C9H7N3OS (#2) by HSE06+D3 => volume 10.7 Å³/atom; vs experiment: volume 10.97 Å³/atom (298 K, diffraction)
YRh2B2C (I4/mmm), at 20 GPa by LDA => volume 11.0 Å³/atom
NbSbTi2 (#40) by PBEsol => volume 17.4 Å³/atom
Zr3Co4Si4 (Immm), -2.4% biaxial strain in the (001) plane by PBEsol => volume 13.3 Å³/atom
KRbCd2Ir2Cl12 (C2) by PBEsol => volume 28.5 Å³/atom
Al5W (#155), biaxially strained by +1% in the (10-10) plane by LDA+SOC => volume 15.0 Å³/atom
Mo2SSe3 (#8), external pressure of 0.5 GPa by vdW-DF2 => volume 22.9 Å³/atom
CdHg3Se2Te2 (#160) by PBEsol => volume 31.6 Å³/atom
Ag3BiSe4 (#38) by r²SCAN => volume 26.2 Å³/atom
AlHf2Zn (#47) by SOGGA => volume 17.7 Å³/atom
Rb2AgYF6 (Fm-3m) by LDA => volume 17.5 Å³/atom
CGeZr2 MAX phase, biaxially strained by +1.5% in the (0001) plane by r²SCAN => volume 16.9 Å³/atom
KO6RbU2 (#225), +1% strain applied along the [111] axis by PBEsol => volume 15.9 Å³/atom
La3Ni2O6 (I4/mmm) by vdW-DF3-opt2 => volume 13.7 Å³/atom; vs experiment: volume 13.83 Å³/atom (298 K, diffraction)
RhTiV (#13), external pressure of 20 GPa by r²SCAN => volume 13.1 Å³/atom
SbTi3 (#223) by r²SCAN => volume 17.7 Å³/atom; vs experiment: volume 17.76 Å³/atom (diffraction)
SrCaNI (P-6m2), P3m1 order with 0% unlike pairs by PET-OMat-S (machine-learned potential) => volume 25.3 Å³/atom
MnO4W (#13) by r²SCAN => volume 11.5 Å³/atom; vs experiment: volume 11.50 Å³/atom (diffraction)
N2Sc4Te3 (#62), +3% strain applied along the [100] axis by r²SCAN => volume 23.0 Å³/atom
D022 NbPd3, external pressure of 8 GPa by PET-MAD-S 1.6 (machine-learned potential) => volume 14.7 Å³/atom; vs experiment: NbPd3 (I4/mmm) at ambient pressure: volume 14.90 Å³/atom (diffraction)
FeMg5Ni2O8 (#123) by MACE-MPA-0 (machine-learned potential) (remark: not the ground state) => volume 9.8 Å³/atom
Al5PtTi4 (#83) by r²SCAN-L => volume 15.7 Å³/atom
MgPb4Se5 (#166) by GFN1-xTB (tight binding) => volume 24.8 Å³/atom
Sn2Pb3Si3 (Amm2), -0.75% biaxial strain in the (001) plane by PBEsol => volume 30.7 Å³/atom
HfS8VZr2 (#21) by MS1 => volume 23.6 Å³/atom
AsGaIn4Sb4 (#44), biaxially strained by +1.6% in the (001) plane by r²SCAN => volume 33.1 Å³/atom
CoPt3 (#221), -1% strain applied along the [001] axis by MEAM (force field) => volume 14.3 Å³/atom; vs experiment: unstrained CoPt3 (Pm-3m): volume 14.06 Å³/atom (diffraction)
Kr (Fm-3m) by r²SCAN+D3(BJ) => volume 46.3 Å³/atom
Hf10PdPt (#12) by r²SCAN+SOC => volume 20.6 Å³/atom
NbRh6Ta (#123), biaxially strained by -4.5% in the (001) plane by PET-OMAD-S (machine-learned potential) => volume 13.5 Å³/atom
C2N2VW3 (#156) by PET-OMat-S (machine-learned potential) => volume 10.1 Å³/atom
MoN4Nb3 (#187) by CHGNet 0.3.0 (machine-learned potential) => volume 10.7 Å³/atom